Calculated properties

DFT (LDA) run on orthorhombic GeO8Si2Sn (space group Immm), antimony atom occupying a tin lattice site, 1-in-4 replacement (remark: doubtful: it includes the strain energy of another functional's geometry) finished: substitution energy = 2.84 eV
rVV10 run on rhombohedral CdSeSnTe (space group R3m) finished: lattice constant a = 4.346 Å, lattice constant c = 21.11 Å
PET-OMAD-S (machine-learned potential) run on trigonal AgInSn (space group P3m1) finished: lowest optical phonon at the zone centre (negative if imaginary) = 58.63 cm⁻¹
DFT-PBEsol run on tetragonal NbO4V (space group P-42_1m) finished: energy of formation = -2.60 eV/atom
PET-OMAD-S (machine-learned potential) run on Ta2ZrN3 (space group P-62m), (10-10) surface, 13.7 Å film finished: surface energy = 2.95 J/m2
DFT-PBEsol run on hexagonal Ga2InN3 (space group P6_3mc), neutral indium vacancy defect, periodic cell with 36 atoms finished: mean outward shift of the defect site's first shell of neighbours = 0.045 Å, largest shift of a host atom = 0.195 Å
DFT-r2SCAN run on rhombohedral C4MoZr3 (space group R-3m), neutral molybdenum-on-zirconium antisite (site 1 of 2), periodic cell with 32 atoms finished: density of states within about 0.4 eV of the Fermi level = 0.257 states/eV per atom
DFT (LDA) run on orthorhombic AuCu (space group Pmmn) finished: calculated band gap = 0.00 eV
DFT-PBEsol run on orthorhombic NbO4W(010) surface (space group Cmmm), thickness t = 14.1 Å finished: work function = 4.96 eV
optB88-vdW run on Ga2Y, (11-20)-cut slab, roughly 8 angstroms thick finished: work function = 4.51 eV
HSE06@PBE run on chalcopyrite magnesium silicon diphosphide(110) surface, thickness t = 16.2 Å finished: calculated band gap = 1.91 eV; vs experiment: bulk MgSiP2 (chalcopyrite, I-42d): band gap 2.34 eV (UV-vis-NIR transmittance)
DFT-PBE run on alpha-cristobalite-like carbon dioxide(001) surface, thickness t = 5.6 Å (remark: doubtful: it includes the strain energy of another functional's geometry) finished: surface energy = -0.42 J/m2
DFT (LDA) run on rock-salt zirconium(III) nitride (space group Fm-3m) finished: density of states within about 0.4 eV of the Fermi level = 0.317 states/eV per atom
SevenNet-l3i5 (machine-learned potential) run on cubic BaO6ScSrTa (space group F-43m) finished: bulk modulus = 149 GPa
DFT-PBEsol run on orthorhombic S3SeTeZn5(100) surface (space group Imm2), thickness t = 5.9 Å finished: mean distance to the nearest neighbour = 2.338 Å, distance between the film's outermost nuclei = 4.675 Å, shortest distance between two atoms = 2.275 Å
GFN1-xTB (tight binding) run on InGaAl4As6 (space group C222) finished: bulk modulus = 64 GPa
DFT-PBE run on wurtzite ZnS (space group P63mc), neutral S vacancy, 36-atom cell finished: mean outward shift of the defect site's first shell of neighbours = -0.202 Å, largest shift of a host atom = 0.628 Å
EAM (force field) run on face-centered cubic metallic silver(001) surface, thickness t = 10.1 Å finished: surface energy = 0.70 J/m2; vs experiment: Ag (Fm-3m): mean surface energy 1.14 J/m² (crystal-vapour)
r2SCAN+rVV10 run on SnMoS4 (space group Pmmn) (remark: doubtful: it includes the strain energy of another functional's geometry) finished: energy of formation = -0.46 eV/atom
DFT-r2SCAN run on orthorhombic BaHfO6PbZr (space group Pmmm) finished: energy of formation = -3.16 eV/atom
PBE+D3(BJ) run on monoclinic Mo3ReS4Se4 (space group Pm) finished: lattice constant a = 5.543 Å, lattice constant b = 3.193 Å, lattice constant c = 12.46 Å, β of the conventional cell = 90.58 °
DFT-PBE run on monoclinic GeO7SiY2 (space group Cm), chlorine atom occupying an oxygen lattice site (site 1 of 5), 1-in-21 replacement finished: lattice constant a = 7.074 Å, lattice constant b = 9.292 Å, lattice constant c = 4.921 Å, mean distance from the doped site to its nearest neighbour = 2.547 Å, change in volume per atom = 2.594 %
GFN1-xTB (tight binding) run on hexagonal MoNbS4 (space group P-6m2), tungsten atom occupying a niobium lattice site, (0001)-oriented, in-plane biaxial strain of +3%, 1 of 4 sites doped finished: density of states within about 0.4 eV of the Fermi level = 0.397 states/eV per atom
PBE+D3(BJ) run on NbBiCl (space group P3m1), sheet, 1 layer finished: density of states within about 0.2 eV of the Fermi level = 0.545 states/eV per atom
DFT (LDA) run on monoclinic Cr2NbSe8Ta (space group Pm) (remark: doubtful: it includes the strain energy of another functional's geometry) finished: energy of mixing from CrTaSe4 and CrNbSe4 in the Pmn21 structure = -0.319 meV/atom
DFT-PBE run on monoclinic CdSe2Zn (space group Cm) (remark: doubtful: it includes the strain energy of another functional's geometry) finished: energy of formation = -0.63 eV/atom
DFT-r2SCAN run on Ga5P3As2 (space group R3m), (11-20) surface, 5.9 Å film finished: electron affinity = 4.87 eV
DFT-PBEsol run on BiSb3Te6, phosphorus atom occupying a tellurium lattice site (site 1 of 6) in a sheet, 1-in-12 replacement (remark: doubtful: it includes the strain energy of another functional's geometry) finished: substitution energy = 1.19 eV
DFT-r2SCAN run on trigonal AlAs3BGa(11-20) surface (space group P3m1), thickness t = 9.6 Å finished: ionization energy = 5.21 eV
PBE+D3(BJ) run on monoclinic Pt4S3Se3Te2 (space group Pm), neutral selenium vacancy defect (site 3 of 3), periodic cell with 24 atoms finished: mean outward shift of the defect site's first shell of neighbours = 0.003 Å, largest shift of a host atom = 0.117 Å
DFT-PBE run on Ni2GeSi (space group Pmc21), (010) surface, 16.9 Å film (remark: doubtful: it includes the strain energy of another functional's geometry) finished: surface energy = 1.92 J/m2
DFT-HSE06 run on orthorhombic silicon(IV) selenide (SiSe2) (space group Ibam) finished: calculated widest gap near the Fermi level = 2.404 eV, calculated gap between filled and empty levels = 2.404 eV; vs experiment: SiSe2 (phase not stated): band gap 2.4 eV